rev-vdW-DF2 run on trigonal CoCl2 (space group P-3m1, #164) finished: VRH shear modulus G = 11.15 GPa, Hill-averaged Young's modulus = 29.33 GPa, c11 = 61.97 GPa, c12 = 31.77 GPa, c13 = 11.08 GPa, c33 = 30.93 GPa
GGA-PBE run on Ba2In2O5 (space group Ima2), +0.5% uniaxial strain along [001] finished: a = 16.81 angstrom, unit-cell edge length b = 6.217 angstrom, length of lattice vector c = 6.075 angstrom, volumetric mass density = 6.114 g cm⁻³, average nearest-neighbor distance = 2.239 angstrom, minimum first-shell distance around Ba = 2.668 angstrom [experimental value: Ba2In2O5 (Ima2): a = 16.754, b = 6.105, c = 5.973 Å (diffraction, on the paper's own axes)]
rev-vdW-DF2 run on h-BN, +0.8% uniaxial strain along [11-20] (remark: doubtful) finished: hole conductivity effective mass (directional harmonic mean) = 1.160 m_e
GGA-PBEsol run on trigonal MoWN2 (space group P-3m1, #164), -2% biaxial strain in the (0001) plane finished: a = 2.775 angstrom, length of lattice vector c = 5.768 angstrom, volumetric mass density = 13.29 g cm⁻³, average nearest-neighbor distance = 2.154 angstrom, minimum first-shell distance around Mo = 2.157 angstrom, longest Mo–neighbour distance in the first coordination sphere = 2.157 angstrom
r²SCAN run on cubic InP (space group F-43m, #216), +3.6% shear strain between [110] and [001] finished: strain energy = 4.780 meV per atom, shear stress τ = 1.650 GPa
GGA-PBE run on orthorhombic NbTa3C4 (space group Cmmm, #65), -3% uniaxial strain along [001] finished: electronic DOS in a window of about ±0.2 eV centered on the Fermi energy = 0.333 states/eV per atom, longitudinal stress in uniaxial tension (+) or compression (−) = -16.30 GPa
DFT-LDA run on BiSbS3, 2D sheet finished: electron affinity (EA) = 5.43 eV
PW91 run on wurtzite AlAs (space group P63mc) finished: VRH shear modulus G = 38.89 GPa, Hill-averaged Young's modulus = 97.92 GPa, c11 = 124.9 GPa, c12 = 45.38 GPa, c13 = 31.62 GPa [experimental value: AlAs (F-43m): shear modulus = 44 GPa, Young's modulus = 116 GPa]
GGA-PBE run on hexagonal Pd2La (space group P6/mmm, #191) finished: cell volume per atom = 23.3 Å³/atom
revPBE run on cubic Co (space group Fm-3m, #225) finished: bulk elastic modulus = 207 GPa [experimental value: bulk modulus = 187 GPa (fcc)]
PET-OMAD-S (machine-learned potential) run on Ta2TiMoC2 (space group P3m1) finished: cell volume per atom = 13.0 Å³/atom
GGA-PBEsol run on cubic RuV (space group Pm-3m, #221), on the lattice of VFe finished: c44 = 175.7 GPa, ν (Hill average) = 0.368, v_L (polycrystal) = 7.822 km/s, polycrystalline transverse sound velocity = 3.579 km/s, θ_D from elastic constants = 533.1 K
GGA-PBEsol run on trigonal V2CN (space group P-3m1, #164), -2% uniaxial strain along [0001] finished: mean strain normal to the load axis = 0.593 %
r²SCAN run on rock-salt YAs, at 4.5 GPa (remark: without LO-TO splitting) finished: highest-frequency Γ mode without LO–TO splitting = 196 cm⁻¹
GW (G0W0@LDA) run on cubic ZrO2 (space group Fm-3m, #225) finished: calculated band gap = 4.91 eV [experimental value: band gap = 5.8 eV (cubic fluorite, indirect)]
GGA-PBEsol run on trigonal NiGeS2 (space group P-3m1, #164) finished: electronic DOS in a window of about ±0.2 eV centered on the Fermi energy = 0.619 states/eV per atom, average band velocity magnitude at E_F = 4.708 10⁵ m/s
GGA-PBEsol run on orthorhombic FeCo (space group Cmmm, #65) finished: cell volume per atom = 10.9 Å³/atom [experimental value: FeCo (Pm-3m): volume = 11.66 Å³/atom (diffraction)]
GGA-PBEsol run on rhombohedral Hf2NiFeO6 (space group R3, #146), +4.5% biaxial strain in the (0001) plane, other dimensions held (remark: doubtful) finished: strain energy = 66.00 meV per atom
GGA-PBE run on CdSnSiGeO7 (space group P1), +1% biaxial strain in the (001) plane finished: cell volume per atom = 13.0 Å³/atom
DFT-LDA run on monoclinic NbTaN2 (space group Cm, #8) (remark: doubtful: it includes the strain energy of another functional's geometry) finished: E_form = -1.55 eV/atom
SCAN run on trigonal TiS2 (space group P-3m1, #164) finished: electronic DOS in a window of about ±0.2 eV centered on the Fermi energy = 0.097 states/eV per atom
GGA-PBEsol run on cubic perovskite TiMgO3 (remark: doubtful) finished: min. optical phonon freq. at Γ (imag. as negative) = -248.4 cm⁻¹
PW91 run on B2 CuTi (space group Pm-3m, #221) finished: average band velocity magnitude at E_F = 3.052 10⁵ m/s, largest local spin magnetic moment μ_spin = 0.581 Bohr magnetons
CHGNet 0.3.0+D3(BJ) (machine-learned potential) run on antiperovskite SnCa3O (space group Pm-3m, #221), +1.5% uniaxial strain along [001] finished: cell volume per atom = 22.2 Å³/atom [experimental value: unstrained SnCa3O (Pm-3m): volume = 22.59 Å³/atom (diffraction)]
GGA-PBEsol run on tetragonal Ge2ZrTiO6 (space group P4/mmm, #123), at 6 GPa finished: calculated minimum direct band gap = 1.474 eV
optB86b-vdW run on NbVS4, 2D sheet, +2% biaxial strain in its plane (remark: doubtful) finished: WF = 6.13 eV
GGA-PBEsol run on tetragonal Al2NiRh (space group P4/mmm, #123) finished: electronic DOS in a window of about ±0.2 eV centered on the Fermi energy = 0.427 states/eV per atom, average band velocity magnitude at E_F = 4.721 10⁵ m/s
GGA-PBEsol run on rhombohedral TaNbC2 (space group R3m, #160) finished: cell volume per atom = 13.8 Å³/atom
r²SCAN run on HfWTi2O8 (space group Pm), -4.5% uniaxial strain along [100] finished: a = 4.509 angstrom, unit-cell edge length b = 3.035 angstrom, length of lattice vector c = 9.691 angstrom, volumetric mass density = 7.337 g cm⁻³, average nearest-neighbor distance = 1.964 angstrom, minimum first-shell distance around W = 1.886 angstrom
PET-OMat-S (machine-learned potential) run on hexagonal NbMoN2 (space group P-6m2, #187), -0.8% uniaxial strain along [0001] finished: cell volume per atom = 10.4 Å³/atom
r²SCAN run on orthorhombic Al2TiN3 (space group Pmmn, #59) finished: electronic DOS in a window of about ±0.4 eV centered on the Fermi energy = 0.165 states/eV per atom
PBEsol+D3(BJ) run on trigonal Se (space group P3121, #152), +1.5% biaxial strain in the (0001) plane (remark: doubtful: the gap is so narrow that the bands may be inverted) finished: average electron effective mass = 0.06 m_e